Calculated properties

Fe₅CoNi₂B₈ (space group No. 6) was studied in rSCAN, where its DOS near E_F (about ±0.4 eV) equals 0.467 states/eV per atom, its spin polarization near the Fermi level equals -16.59 % and its maximum local spin moment equals 2.282 Bohr magnetons. Within DFT (PBEsol), zinc aluminate spinel (space group No. 227) (biaxially strained by -1.2% in the (001) plane) is found to have a m_e* of 0.35 mₑ. Within DFT (r2SCAN), Ti₃VO₈ (space group No. 65) (initial structure: Cmmm, form 1) is found to have a maximum local spin moment of 0.940 Bohr magnetons. ZrPtSi (space group F-43m) (-1.5% biaxial strain in the (001) plane) was studied in PET-MAD-S 1.6+D3(BJ) (machine-learned potential) (remark: without LO-TO splitting), where its highest phonon wavenumber at q = 0 (without LO–TO splitting) equals 295 cm-1. Within PBE+D3(BJ), BiI₃ (bismuth triiodide) (space group No. 147) is found to have a heat of formation of -0.77 eV per atom. Experiment gives BiI3 (trigonal, D0_5 type, R-3) a formation enthalpy of -150.6 kJ/mol, or -0.3902 eV/atom (298.15 K). Sc2TiBiO6 (space group R3) was studied in DFT (PBEsol) (remark: doubtful: the gap is so narrow that the bands may be crossed or inverted), where its calculated band gap equals 0.14 eV. SnSiC₂ (space group No. 186) was studied in PBE+D3, where its orientationally averaged effective hole mass (harmonic average) equals 0.540 mₑ. Sc₄Se₃Te₃ (space group No. 5) ([010]–[001] shear strain: +3.6%) was studied in MS2, where its calculated band gap equals 1.08 eV. Within DFT (PBE), SnGe₃Si₂N₈ (space group No. 6) is found to have a volume of 12.7 Å^3/atom. Within PET-MAD-S 1.6 (machine-learned potential), CsCl-type LuHg is found to have a Voigt–Reuss–Hill shear modulus of 30.35 GPa, a Young's modulus E in the Hill approximation of 80.35 GPa, a C11 of 98.92 GPa, a C12 of 64.54 GPa, a C44 of 44.39 GPa and a Poisson's ratio (Voigt–Reuss–Hill average) of 0.324. Within PET-OMat-S (machine-learned potential), CrGa₄ (space group No. 71) (remark: not the ground state) is found to have a lowest optical-branch frequency at the BZ center (negative for an imaginary mode) of -52.00 cm-1. SnSiO4 (space group C2) was studied in DFT (PBE), where its orientationally averaged effective hole mass (harmonic average) equals 2.039 mₑ. Within Tersoff (force field), SiGe (space group No. 26) is found to have a volume of 21.3 Å^3/atom. CdAl₂Se₄ (cadmium aluminum selenide) (space group No. 227) was studied in DFT (r2SCAN), where its volume equals 22.9 Å^3/atom. Experimentally, CdAl2Se4 (I-4) has a volume of 25.20 Å³/atom (diffraction). WSSe (space group No. 164) (uniaxial [112̄0] strain of +1.5%) was studied in CHGNet 0.3.0+D3(BJ) (machine-learned potential), where its volume equals 18.8 Å^3/atom. Within DFT (LDA), BiSbS₃ (space group No. 8) is found to have a calculated band gap of 0.51 eV. Ni4In3Al3 (space group P2/m) was studied in PW91 (remark: doubtful: it includes the strain energy of another functional's geometry), where its heat of formation equals -0.34 eV per atom. Rh₂Sb (space group No. 225) was studied in DFT (PBEsol), where its incompressibility equals 179 GPa. Within PBE0, cubic perovskite yttrium orthoaluminate is found to have a calculated band gap of 5.15 eV. Ir2PtPdSi4 (space group Pm) (+1.6% biaxial strain in the (001) plane, other dimensions held) was studied in DFT (PBEsol), where its DOS near E_F (about ±0.2 eV) equals 0.169 states/eV per atom, its energy relative to the unstrained structure equals 10.38 meV per atom and its direction-averaged in-plane stress σ_ip (positive for tension) equals 7.100 GPa. SnGe3TeSe3 (space group Pm) (+2.4% biaxial strain in the (001) plane, other dimensions held) was studied in HSE06@PBE, where its calculated band gap equals 1.22 eV. Within MACE-MPA-0 (machine-learned potential), ScNbSn₄ (space group No. 97) (biaxially strained by +0.75% in the (110) plane) is found to have a volume of 23.9 Å^3/atom. Within PW91, ScNbMo2Fe2 (space group Imm2) (+0.5% uniaxial strain along [010]) is found to have a DOS near E_F (about ±0.2 eV) of 1.074 states/eV per atom, an energy relative to the unstrained structure of 0.241 meV per atom and an axial stress under uniaxial loading (tensile positive) of 1.122 GPa. Within SevenNet-0+D3(BJ) (machine-learned potential), Ga₈Se₇S (space group No. 156) is found to have an incompressibility of 26 GPa.